At the r2SCAN level, BaCu₂O₄ (Fmmm) shows a density of 4.98 g/cm³, an energy above competing phases of 5 meV/atom and a cohesive energy of 4.47 eV/atom.

According to r2SCAN+rVV10, orthorhombic SiSe2 (Ibam) has a density of 3.68 g/cm³, an energy above competing phases of 15 meV/atom and a cohesive energy of 3.90 eV/atom. In the lab, it shows a density of 3.65 g/cm³. In the lab, SiSe2 (phase not stated) shows a cohesive energy of 3.61 eV per atom (heats of formation).

According to r2SCAN, Gd₆MnBi₂ (P6̄2m) has a density of 8.74 g/cm³, an energy above competing phases of -75 meV/atom, a cohesive energy of 4.17 eV/atom and a states at Fermi level of 0.38 per eV per atom.

At the r2SCAN level, Co₄PtP (P3m1) shows a volume of 12 Å³/atom.

At the PBEsol, harmonic level, SrCaSeS (P4mm) shows a lowest optical phonon at Γ (negative if imaginary) by PBEsol of 55 cm⁻¹, a highest phonon at Γ without the LO shift by PBEsol of 272 cm⁻¹, a lowest phonon among the waves that double the cell (negative if imaginary) by PBEsol of 33 cm⁻¹, a most imaginary phonon (negative, or 0 if there is none) by PBEsol of 0 cm⁻¹, a top of the phonon spectrum by PBEsol of 305 cm⁻¹ and a mean phonon frequency by PBEsol of 150 cm⁻¹.

According to r2SCAN, MgTiS₂ (R3̄m) has a formation energy of -1.5 eV/atom.

According to r2SCAN, monoclinic AlNbO4 (C2/m) has a magnetic moment of 0.0 μB/atom.

At the r2SCAN level, scheelite-type CaSeO₄ shows a density of 4.09 g/cm³, an energy above competing phases of -111 meV/atom and a cohesive energy of 4.48 eV/atom. In the lab, it shows a density of 3.93 g/cm³ (tetragonal).

According to PBE, LiSr₂AlSn₂ (Pmc2₁) has a formation energy of -0.5 eV/atom.

At the r2SCAN level, FePSe (P21/c) shows a magnetic moment of 0.0 μB/atom.

According to r2SCAN+rVV10, NaCuS (P4/nmm) has a formation energy of -0.8 eV/atom.

According to r2SCAN+U, LiMnO₂ (I4₁/a) has a formation energy of -2.1 eV/atom. When LiMnO2 (Pmmn) is measured, the formation enthalpy is -839.4 kJ/mol (powder, 300 K).

According to r2SCAN, Ta₂WC₃ (P6₃/mmc) (no spin) has a formation energy of -0.4 eV/atom.

According to r2SCAN, Pb2Sn3Te5 (R-3m) has a bulk modulus of 43 GPa.

At the r2SCAN+rVV10 level, Ba₂AuInO₆ (Fm3̄m) shows a volume of 14 Å³/atom.

According to PBE, K₂NaSb (P6₃/mmc) has a volume of 39 Å³/atom.